First-principles data

La2ScInO in No. 123 was studied in r2SCAN+rVV10, where its mean density of states in a window of roughly ±0.2 eV centred on EF equals 0.895 states/eV per atom.

Ti5MoN6 in No. 164 was studied in SevenNet-l3i5 (machine-learned potential), where its elastic modulus C44 equals 103.3 GPa, its Poisson's ratio (Voigt–Reuss–Hill average) equals 0.349, its polycrystalline longitudinal sound velocity equals 8.307 km s⁻¹, its polycrystalline transverse sound velocity equals 3.998 km s⁻¹ and its θD from the mean sound velocity equals 626.5 K.

Sr2SnSiGe in No. 6 was studied in r²SCAN, where its mean atomic volume equals 27.7 Å3/atom.

Within vdW-DF3-opt2, Hf2VMo2 in R-3m (+3.6% uniaxial strain along [11-20]) is found to have a mean density of states in a window of roughly ±0.2 eV centred on EF of 1.127 states/eV per atom.

Within PET-OMat-S (machine-learned potential), CaAg3Zn2 in No. 191 (remark: without LO-TO splitting) is found to have a maximum zone-center phonon frequency (no LO-TO splitting) of 197 cm^-1.

Li2CrOF5 in Cm was studied in HSE, where its minimum optical phonon frequency ω_min at the Γ point (imaginary modes negative) equals 107.7 cm^-1.

hexagonal ZnSe (sheared by +5.4% between the [11-20] and [1-100] axes) was studied in GGA-PBEsol, where its strain-induced change in total energy equals 5.567 meV/atom and its shearing stress (τ) equals 1.473 GPa.

Within CHGNet 0.3.0 (machine-learned potential), Zr5Ru3 in No. 123 (uniaxial strain ∥ [110]: -0.75%) is found to have a minimum optical phonon frequency ω_min at the Γ point (imaginary modes negative) of 27.56 cm^-1.

Within HSEsol, wurtzite ZnTe in No. 186 (+1.5% biaxial strain parallel to (10-10), zero out-of-plane strain) is found to have a calculated E_gap of 1.92 eV. In experiments on ZnTe (P63mc), the band gap is 2.3 eV (nanostructure, micro-photoluminescence of single nanowires at room temperature).

CaIn2O4 in No. 63 (ε_biax = +1% in the (100) plane) was studied in HSE, where its calculated E_gap equals 3.13 eV. As measured, unstrained CaIn2O4 (orthorhombic, Pnma) has a band gap of 3.88 eV (powder, diffuse reflectance).

ordered In0.25Ga0.75P0.25Sb0.75 in No. 156 (uniaxial strain ∥ [0001]: +2%) was studied in rVV10+SOC, where its strain-induced change in total energy equals 3.335 meV/atom and its uniaxial stress σ (positive in tension) equals 1.790 GPa.

HfZrS3Se in Pm (+2% uniaxial strain along [001]) was studied in r2SCAN+D3(BJ), where its minimum optical phonon frequency ω_min at the Γ point (imaginary modes negative) equals 62.36 cm^-1.

Mg3BN3 in No. 123 was studied in GGA-PBEsol, where its elastic modulus C33 equals 267.5 GPa, its elastic modulus C44 equals 20.50 GPa and its Poisson's ratio (Voigt–Reuss–Hill average) equals 0.314.

TiTaP in No. 59 was studied in MACE-MPA-0 (machine-learned potential) (remark: doubtful: it relaxed to a cell whose proportions differ from the given one's by over 8%), where its mean atomic volume equals 15.8 Å3/atom.

Within PBE0, LiHg2BSe4 in No. 82 (ε_biax = -3% in the (001) plane) (remark: without LO-TO splitting) is found to have a maximum zone-center phonon frequency (no LO-TO splitting) of 608 cm^-1.

Within HSE, rhombohedral Bi in No. 166 (+1.6% biaxial strain parallel to (11-20), zero out-of-plane strain) is found to have a minimum optical phonon frequency ω_min at the Γ point (imaginary modes negative) of 91.56 cm^-1.

LuIrSi3 in No. 107 was studied in SevenNet-0 (machine-learned potential), where its formation energy per atom equals -0.72 eV per atom.

ZrMo2SiC4 in No. 156 was studied in r²SCAN, where its minimum optical phonon frequency ω_min at the Γ point (imaginary modes negative) equals 84.97 cm^-1.

Sr6Ag3AlSn2 in No. 5 (uniaxial strain ∥ [001]: +1%) was studied in MS1, where its calculated E_gap equals 0.00 eV.

Within r²SCAN, BaSb2O6 in No. 123 (ε_biax = -2% in the (001) plane) (remark: without LO-TO splitting) is found to have a maximum zone-center phonon frequency (no LO-TO splitting) of 929 cm^-1.

Within GGA-PBEsol, MgCd2SeTe2 in No. 8 (2 GPa) (remark: without LO-TO splitting) is found to have a maximum zone-center phonon frequency (no LO-TO splitting) of 299 cm^-1.

Within DFT-LDA, KIn2Br3 in Immm is found to have a mean atomic volume of 32.8 Å3/atom.

PbSi8C in No. 160 was studied in r²SCAN (remark: without LO-TO splitting), where its maximum zone-center phonon frequency (no LO-TO splitting) equals 731 cm^-1.

Zr3Se4Te2 in No. 156 was studied in optB88-vdW, where its formation energy per atom equals -1.24 eV per atom.